When NaFe2Sb2 [I4/mmm] ([100] axis strained uniaxially by +1.6%) is calculated with PET-OMat-S (machine-learned potential), the volume is 21.2 Å^3/atom. We ran HSE06 on TiNi2Al5 [P2/m] and found that its volume is 14.1 Å^3/atom. When MnPdP [P-62m] is calculated with PBEsol (remark: not the ground state), the volume is 13.2 Å^3/atom. When Ba2NbO4 [I4/mmm] is calculated with PBEsol, the volume is 15.7 Å^3/atom. When PbGe3Te4 [R3m] (pressure: 3 GPa) is calculated with MS2, the volume is 26.5 Å^3/atom. We ran rev-vdW-DF2 on Sn2VSe5Te [P3m1] and found that its volume is 25.0 Å^3/atom. We ran LDA on ordered Cd0.75Hg0.25S [Amm2] ((010) in-plane biaxial strain of +1.5%) and found that its volume is 25.0 Å^3/atom. When B2 VRu [Pm-3m] (+1.2% uniaxial strain along [111]) is calculated with AM05, the volume is 13.1 Å^3/atom. As measured, unstrained VRu (Pm-3m) has a volume of 13.50 Å³/atom (diffraction). When Li2MoF6 [P312] ((0001) in-plane biaxial strain of -0.5%) is calculated with r2SCAN, the volume is 10.9 Å^3/atom. Measurements on unstrained Li2MoF6 (P42/mnm) find a volume of 11.21 Å³/atom (diffraction). When C8H20AsLiO4 [C2/c] is calculated with SevenNet-l3i5+D3(BJ) (machine-learned potential), the volume is 8.4 Å^3/atom. We ran EAM (force field) on CoNiFeCu [Pmm2] ((001) in-plane biaxial strain of +1.5%) and found that its volume is 11.6 Å^3/atom. We ran r2SCAN on rock-salt GaAs and found that its volume is 18.9 Å^3/atom. Experiment gives GaAs (F-43m) a volume of 22.59 Å³/atom (diffraction). We ran r2SCAN on ordered MgS0.125Se0.875 [P3m1] ((0001) in-plane biaxial strain of -4.5%) and found that its volume is 24.4 Å^3/atom. When SrHfS3 [I4/mcm] is calculated with MS0, the volume is 23.5 Å^3/atom. When Rh3Zn2 [R-3m] is calculated with optPBE-vdW, the volume is 14.4 Å^3/atom. When CsKInBi [R3m] (at 1 GPa) is calculated with PBEsol, the volume is 39.5 Å^3/atom. When Kr [Fm-3m] is calculated with rVV10, the volume is 42.3 Å^3/atom. We ran SevenNet-l3i5 (machine-learned potential) on CaAgSe2 [P4/mmm] and found that its volume is 23.9 Å^3/atom. When ZnTe [P6422] ((10-10) in-plane biaxial strain of -1%) is calculated with MACE-MPA-0 (machine-learned potential), the volume is 26.3 Å^3/atom. Experimentally, unstrained ZnTe (F-43m) has a volume of 28.08 Å³/atom (diffraction). We ran PBEsol on HgGa4As4S [R3m] and found that its volume is 23.2 Å^3/atom. We ran MACE-MPA-0 (machine-learned potential) on LaRh2O6 [P-31m] ((10-10) in-plane biaxial strain of -1.2%) and found that its volume is 13.5 Å^3/atom. We ran r2SCAN on YCoNi3Sn6 [Cm] ((001) in-plane biaxial strain of -2%) and found that its volume is 19.1 Å^3/atom. We ran rVV10 on BiCrCl6 [C2] (parallel magnetic moments) and found that its volume is 26.9 Å^3/atom. We ran r2SCAN+rVV10 on C10H8I2N2Pt [C2/c] and found that its volume is 12.6 Å^3/atom. In experiments on it, the volume is 13.24 Å³/atom (295 K, diffraction).